DFT results

formula	space group	case	theory	remark	result	lab value
Cu2LaP2(10-11)	P-3m1	12.1-Å-thick slab	rMS-RPBEl	doubtful: it includes the strain energy of another functional's geometry	surface energy per unit area 0.45 J m⁻²	-
double perovskite barium lutetium tantalate	-	-	DFT-r2SCAN	-	unit-cell edge length a 8.385 Å	a = 8.376 Å (diffraction)
Ag3Al(11-20)	P-6m2	8.7-Å-thick slab	BLYP	doubtful: it includes the strain energy of another functional's geometry	surface energy per unit area 0.45 J m⁻²	-
C2ScSe2Y3	P3m1	-	HISS	-	calculated lowest direct bandgap 1.435 eV	-
CoMnNi5Pd	Amm2	-	DFT-r2SCAN	-	magnetic moment 1.19 μB/atom	-
Co6Ti7	R-3m	-	MACE-MPA-0 (machine-learned potential)	-	lowest optical-branch frequency at the BZ center (negative for an imaginary mode) 76.69 cm⁻¹	-
LaPdRuSi2	I-4m2	-	vdW-DF3-opt1	-	DOS within ~0.4 eV of EF 0.564 states/eV per atom	-
As2Ga3InSb2	C2	neutral In_As defect, 32-atom supercell, referenced to the pure elements	r²SCAN+SOC	doubtful: it includes the strain energy of another functional's geometry	defect formation enthalpy ΔHf 1.87 eV	-
BrCaO	C2/m	atomically thin sheet, 2-layer	HSE06+D3	-	IP 8.30 eV	-
CaSn2(11-20)	R-3m	4.4-Å-thick slab	DFT (LDA)	-	work function φ 3.28 eV	-
Hf2N6Sc3Zr(010)	C2/m	9.5-Å-thick slab	optB88-vdW	doubtful: the k-mesh, or the interpolation on it, may be too coarse	work function φ 3.16 eV	-
S3Se2TeZr3	P3m1	P_Se defect (site 2 of 2), with 25% phosphorus	TM	-	DOS within ~0.4 eV of EF 0.236 states/eV per atom	-